DFT results

Ba₄SnS₅ (I4/m, #87) | LDA | directionally averaged hole effective mass (harmonic mean): 0.495 m_e | median of the energy distribution of optical transitions: 4.219 eV
ordered ZrS₁.₇₅Se₀.₂₅ (Cm, #8), freestanding sheet, 3 layers | HSE06+D3 (remark: doubtful) | conduction band minimum below the vacuum level: 5.14 eV
CuNiP (F4̄3m, #216), Zn(Ni), 1 in 8 | HSE06 (remark: doubtful: it includes the strain energy of another functional's geometry) | substitutional energy: 0.34 eV
HfNbTi₃C₅ (R3m, #160) | PBEsol | DOS within ~0.4 eV of EF: 0.225 states/eV per atom
Na₂BiSbO₄ (C2, #5), N(O) (3-fold site), 1 in 16 | HSE06 | computed largest energy gap near the Fermi level: 1.361 eV | computed highest occupied to lowest unoccupied eigenvalue gap: 1.361 eV | total spin magnetic moment of the cell: 1 Bohr magnetons | highest spin magnetic moment among all atomic sites: 0.324 Bohr magnetons
UFe5Si3 (P4/mmm), In substituting for Si (8-fold site), 1 in 12 | r²SCAN (remark: doubtful: it includes the strain energy of another functional's geometry) | substitutional energy: 2.25 eV
ZnGeN₂ (R3m, #160) | PBEsol (remark: without LO-TO splitting) | maximum zone-center phonon frequency (no LO-TO splitting): 780 cm^-1; vs measured: ZnGeN2 (Pna21): highest zone-centre phonon = 785.9 cm⁻¹ (single crystal, polarized micro-Raman)
InGa4AsSb4 (R3m), (11-20) surface, 8.6 Å film | HSE06 | conduction band minimum below the vacuum level: 3.77 eV
TaOI₂, Va(Ta)⁰ in a sheet, 32-atom cell | r²SCAN | thickness between the outermost atoms: 4.630 Å | average outward displacement of the defect's nearest neighbors: 0.108 Å | largest atomic shift in the host crystal: 0.466 Å
La₃CuO₆ (110) surface (P2/m, #10), 6.3 Å film | EV93 | computed band gap: 1.09 eV
TlPO₃ (001) surface (P2₁/c, #14), 12.1 Å film | HSE06 | E_vac − E_VBM: 7.44 eV
ordered Hf₀.₇₅Zr₀.₂₅O₂ (Pmm2, #25), Va(O)⁰ (site 3 of 6), 24-atom cell | HSE06@PBE | computed largest energy gap near the Fermi level: 3.352 eV | computed highest occupied to lowest unoccupied eigenvalue gap: 2.172 eV